Within MS-PBEl, IrCoZnGa intermetallic (space group No. 216) is found to have a N(E) within ~0.2 eV of E_F of 0.314 states/eV per atom and a Fermi-surface average of v_F of 7.047 10⁵ m/s. Au4AgSn3 intermetallic (space group No. 25) (-2% [001] uniaxial strain) was studied in DFT (PBEsol), where its N(E) within ~0.2 eV of E_F equals 0.380 states/eV per atom. Within SOGGA11, Nb3MoS8 (space group R3m) (-3% biaxial strain in the (0001) plane) is found to have a N(E) within ~0.4 eV of E_F of 0.604 states/eV per atom. Within HSE06+D3(BJ), NbSn3S8 (niobium tin sulfide) (space group No. 164) (remark: without LO-TO splitting) is found to have a top zone-centre optical mode of 357 cm⁻¹. Within DFT (PBEsol), NiSn2 intermetallic (space group No. 225) is found to have a mean atomic volume of 19.8 Å^3/atom. ordered In0.5Al0.5As0.5P0.5 (space group No. 17) was studied in DFT (PBEsol), where its calculated direct band gap equals 1.092 eV. Within DFT (r2SCAN), MgSiPSb (space group No. 9) is found to have an electron effective mass m* of 0.34 m₀. Within DFT (PBEsol), TiW3 intermetallic (space group No. 123) is found to have a mean atomic volume of 15.5 Å^3/atom. TiSnS4 (space group P3m1) (-3% biaxial strain in the (0001) plane, other dimensions held) was studied in rVV10, where its wavenumber of the lowest-lying optical phonon at the Brillouin zone centre (negative if imaginary) equals 27.22 cm⁻¹. rutile TiO2 (space group No. 136) was studied in hybrid DFT (HSE06), where its calculated band gap E_g equals 3.44 eV. In experiments on it, the band gap is 3.0 eV (rutile). ordered Zr2PSe1.5S0.5 (space group No. 6) (under uniaxial strain of -2.25% in the [100] direction, other dimensions fixed) was studied in r2SCAN+D3(BJ) (remark: without LO-TO splitting), where its top zone-centre optical mode equals 391 cm⁻¹. wurtzite MgTe (space group No. 186) (-1% [11-20] uniaxial strain) was studied in DFT (r2SCAN), where its calculated direct band gap equals 3.135 eV. Experimentally, unstrained MgTe (β, wurtzite, P63mc) has a band gap of 3.49 eV (direct). Within DFT (r2SCAN), SrAgF4 (strontium silver fluoride) (space group No. 140) (using the CaAgF4 cell parameters) is found to have an average nearest-neighbor distance of 2.123 Å and an average distance from the Sr site to its 8 nearest neighbors of 2.397 Å. RbAsCl3F (space group No. 1) was studied in DFT (r2SCAN), where its mean electronic dielectric constant ε_∞ equals 2.637 and its n_∞ (orientational average) equals 1.624. CrAlS3 (chromium aluminum sulfide) (space group No. 36) was studied in HLE17, where its m_h* (harmonic average over directions) equals 1.119 m₀ and its largest single-site spin moment (m_max) equals 3.371 μB. NbIrZn (space group Cmcm) was studied in BEEF-vdW, where its N(E) within ~0.2 eV of E_F equals 0.500 states/eV per atom. Within DFT (r2SCAN), CsCl3 (cesium chloride) (space group No. 166) is found to have a lattice parameter along the a axis of 6.221 Å, a c-axis lattice parameter of 11.57 Å, a mass density of 3.073 g/cm^3, an average nearest-neighbor distance of 2.598 Å and an avg. NN distance (Cl) of 2.303 Å. brownmillerite In2Ba2O5 was studied in DFT (LDA), where its calculated direct band gap equals 0.878 eV. Experimentally, In2Ba2O5 (Ima2) has an optical gap of 2.94 eV (at an unstated temperature, by diffuse reflectance spectroscopy, on a polycrystal). LuLaC2 (lutetium lanthanum carbide) (space group No. 166) (using the LuLaO2 cell parameters) was studied in DFT (r2SCAN) (remark: doubtful), where its Fermi-surface average of v_F equals 2.615 10⁵ m/s. Within SG4, CuPb2As3 (copper lead arsenide) (space group No. 9) (ε_biax = -1.5% in the (010) plane) is found to have a N(E) within ~0.4 eV of E_F of 0.261 states/eV per atom. Within r2SCAN+D4, Sb3AsN4O4 (space group No. 1) is found to have an electron effective mass m* of 0.49 m₀. ordered TiNiGe0.5Si0.5 (space group No. 160) was studied in hybrid DFT (HSE06), where its mass density equals 6.049 g/cm^3, its average nearest-neighbor distance equals 2.393 Å, its lattice parameter along the a axis equals 3.935 Å, its c-axis lattice parameter equals 38.55 Å and its average distance from the Ni site to its 8 nearest neighbors equals 2.410 Å. Within DFT (r2SCAN), LaNiN2 (lanthanum nickel nitride) (space group No. 123) is found to have a lattice parameter along the a axis of 3.820 Å, a c-axis lattice parameter of 3.594 Å, a mass density of 7.143 g/cm^3, an average nearest-neighbor distance of 2.088 Å and an average distance between N and its 2 nearest neighbours of 1.910 Å. Within PBE0, SnPtS4 (tin platinum sulfide) (space group No. 164) (under 1 GPa pressure) is found to have a calculated direct band gap of 2.836 eV.